compound; symmetry; case; lab value; theory; remark; result
1T-titanium ditelluride; -; In replacing Ti, sublattice concentration 1/9; -; rVV10; -; energy of substitution 2.11 eV
In5N2PAs2; Cm; Sb substituting for As, 1 in 6; -; r²SCAN; -; electronic density of states near the Fermi level (within about 0.4 eV) 0.041 states/eV per atom
Ta3Mo4; -; (001)-oriented slab, ~11 Å thick ({100} of the parent cubic lattice), outermost Mo replaced by Nb; -; MS-PBEl; -; electronic density of states near the Fermi level (within about 0.2 eV) 1.096 states/eV per atom
tetragonal ZnIn6SiN8; P-42m; Sn replacing Si, sublattice concentration 1/4; -; r²SCAN; -; "unit-cell edge length a 4.868 Å; c 9.714 Å; doped-site bond distance d_avg, averaged over the 4 nearest neighbours 2.069 Å; change in average atomic volume 1.664 %"
monoclinic nickel metavanadate (NiV2O6); C2/c; (001) surface plane, 10.6 Å slab; -; PBEsol; -; largest local spin magnetic moment μ_spin 1.482 μB
MgHfPt2Sb2; I-42d; -; -; HSE06; doubtful: it includes the strain energy of another functional's geometry; formation energy -1.06 eV per atom
tetragonal cesium uranate (Cs2UO4); I4/mmm; (100) surface plane, 4.4 Å slab; -; HSE06; -; γ_surf 0.41 J m⁻²
LaY2Sc2; -; (101)-oriented slab, thickness ≈ 12 Å, indices referred to the ordered cell; -; PBEsol; -; E_vac − EF 3.07 eV
Ti5In4Al; P4/mmm; (101) surface, 8.7 Å film; -; PBEsol; -; γ_surf 1.73 J m⁻²
TaCo4Cu; F-43m; neutral Co vacancy, 24-atom cell, from the pure elements; -; PBEsol; -; formation enthalpy 1.44 eV
monoclinic ZrSSe; Pm; Ta replacing Zr (next to 4 S and 2 Se), sublattice concentration 1/8; -; r2SCAN+D3(BJ)-ATM; -; energy of substitution 2.29 eV
orthorhombic sodium nickel oxide (NaNiO2); Pmmn; -; -; BEEF-vdW; -; electronic density of states near the Fermi level (within about 0.2 eV) 0.265 states/eV per atom
rhombohedral hafnium disulfide (HfS2); R-3m; two-dimensional (2D) nanosheet, 1L; bulk HfS2 (P-3m1): band gap = 2.02 eV (300 K, transmittance and thermoreflectance); HSE12; -; calculated band gap Eg 2.42 eV
tetragonal KLi2SbSe4; I-42m; Bi replacing Se, sublattice concentration 1/16; -; r²SCAN; -; "doped-site bond distance d_avg, averaged over the 3 nearest neighbours 2.845 Å; change in average atomic volume 2.252 %"
tetragonal V7Ge; I4/mmm; neutral Ge vacancy, 32-atom supercell, Ge-rich conditions; -; r²SCAN; -; formation enthalpy 4.16 eV
ZrSe2; R-3m; -; -; TASK; -; hole effective mass (harmonic mean over directions) 0.324 m_0